{"formula": "In2Al3P2As3", "sg": "R3m", "case": "at 8 GPa", "xc": "PBEsol+D3", "calculated Eg [eV]": 0.51}
{"formula": "zirconium diantimonide", "sg": "Fddd, orthorhombic", "xc": "DFT-LDA", "calculated Eg [eV]": 0.00}
{"formula": "cobalt dibromide", "case": "sheet, uniaxial strain of +2.4% parallel to the shortest primitive vector, no Poisson relaxation", "xc": "WC", "calculated Eg [eV]": 0.00}
{"formula": "CuMn₂SbSe₄", "sg": "Cm, monoclinic", "xc": "mBJ", "remark": "doubtful", "calculated Eg [eV]": 0.57}
{"formula": "WMo₃S₅Se₃", "sg": "Cm, monoclinic", "case": "(100)-plane biaxial strain: +0.75%", "xc": "PBE+D3(BJ)", "calculated Eg [eV]": 0.73}
{"formula": "PtPdZn₂", "sg": "Pmmm, orthorhombic", "xc": "DFT (PBEsol)", "calculated Eg [eV]": 0.00}
{"formula": "TiPtSi", "sg": "Pnma, orthorhombic", "case": "(001)-plane biaxial strain: -0.8%", "xc": "r2SCAN meta-GGA", "calculated Eg [eV]": 0.00}
{"formula": "Ru2GeSi", "sg": "Pmn21", "case": "on the lattice of Ni2GeSi", "experimental value": "unstrained RuSi0.5Ge0.5 (alloy, P213): band gap 0.2 eV (electrical transport)", "xc": "DFT-LDA", "calculated Eg [eV]": 0.00}
{"formula": "Bi₃AsSe₆", "case": "sheet, uniaxial strain εxx = +1.2%, x ∥ shortest lattice vector", "xc": "PBE0@PBE", "calculated Eg [eV]": 1.72}
{"formula": "tetragonal strontium molybdate", "case": "+1% axial strain in the [001] direction", "xc": "HSE06@PBE", "calculated Eg [eV]": 5.53}
{"formula": "KLaHf2O6", "sg": "P4/mmm", "case": "at 6 GPa", "xc": "GW (G0W0@PBE)", "calculated Eg [eV]": 5.07}
{"formula": "perovskite KZnF3", "sg": "Pm-3m", "xc": "GW (G0W0@PBE)", "calculated Eg [eV]": 7.27}
{"formula": "SnGe₃Si₂N₈", "sg": "Pm, monoclinic", "xc": "HSE06 hybrid DFT", "calculated Eg [eV]": 3.43}
{"formula": "silver aluminum disulfide", "sg": "R3m, rhombohedral", "experimental value": "AgAlS2 (I-42d): band gap 3.19 eV (the energy of the direct band-edge exciton, at 300 K, by thermoreflectance spectroscopy, on a single crystal)", "xc": "r2SCAN meta-GGA", "calculated Eg [eV]": 2.20}
{"formula": "In₄NP₂Sb", "sg": "P4̄m2, tetragonal", "xc": "r2SCAN meta-GGA", "calculated Eg [eV]": 0.00}
{"formula": "Pb2BiNbO6", "sg": "Amm2", "case": "+2% uniaxial strain along [001]", "xc": "DFT (PBE)", "calculated Eg [eV]": 1.95}
{"formula": "strontium cerate", "sg": "P3m1, trigonal", "case": "(0001)-plane biaxial strain: -4.5%", "xc": "HSE06 hybrid DFT", "calculated Eg [eV]": 3.60}
{"formula": "HfSnPt₂S₈", "sg": "C2/m, monoclinic", "xc": "HSE06 hybrid DFT", "calculated Eg [eV]": 1.50}
{"formula": "Hf2ZrTiSe8", "sg": "I-4", "xc": "DFT (PBEsol)", "calculated Eg [eV]": 0.21}
{"formula": "Mg₅CdO₆", "sg": "Cmmm, orthorhombic", "case": "at 5 GPa", "xc": "HSE06@PBE", "calculated Eg [eV]": 3.30}
{"formula": "Hf₃ZrO₈", "sg": "P4̄m2, tetragonal", "xc": "GW (G0W0@PBE)", "calculated Eg [eV]": 6.00}
{"formula": "MnNiP₂S₆", "sg": "C2, monoclinic", "xc": "HSE06 hybrid DFT", "calculated Eg [eV]": 2.29}
{"formula": "MgTiB₄", "sg": "Pmmm, orthorhombic", "case": "keeping the MgScB₄ lattice", "xc": "DFT (PBE)", "calculated Eg [eV]": 0.00}
{"formula": "SnGe₄", "sg": "R3m, rhombohedral", "case": "(010)-plane biaxial strain: +2.4%", "xc": "PW91", "calculated Eg [eV]": 0.00}
{"formula": "Ru4CoNiAl6", "sg": "Cmmm", "case": "+1% biaxial strain in the (001) plane", "xc": "DFT (PBEsol)", "calculated Eg [eV]": 0.00}
{"formula": "NiPt", "sg": "P6̄m2, hexagonal", "case": "+3.6% axial strain in the [0001] direction", "experimental value": "unstrained Pt0.5Ni0.5 (alloy, disordered fcc, Fm-3m): band gap 0 eV (a metal, no gap)", "xc": "r2SCAN meta-GGA", "calculated Eg [eV]": 0.00}
{"formula": "SrPbH₄", "sg": "P4/nmm, tetragonal", "xc": "vdW-DF-C09", "calculated Eg [eV]": 0.42}
{"formula": "Cs2Ge2Cl3Br3", "sg": "P-4m2", "xc": "DFT (PBE)", "calculated Eg [eV]": 0.89}
{"formula": "Y₂AlBN₄", "sg": "Cm, monoclinic", "case": "at 10 GPa", "xc": "DFT (PBE)", "calculated Eg [eV]": 1.90}
{"formula": "tetragonal perovskite lead titanium oxide", "case": "-0.8% axial strain in the [001] direction", "xc": "HSE06 hybrid DFT", "calculated Eg [eV]": 3.18}
{"formula": "PbSiN₂", "sg": "P3m1, trigonal", "case": "(0001)-plane biaxial strain: +1%", "xc": "PBE+D3(BJ)", "calculated Eg [eV]": 0.90}
{"formula": "epsilon-Cu₃Sn", "sg": "Pmmn, orthorhombic", "case": "(001)-plane biaxial strain: +3.6%", "experimental value": "unstrained Cu3Sn (phase not stated): band gap 0 eV (a metal, no gap)", "xc": "r2SCAN meta-GGA", "calculated Eg [eV]": 0.00}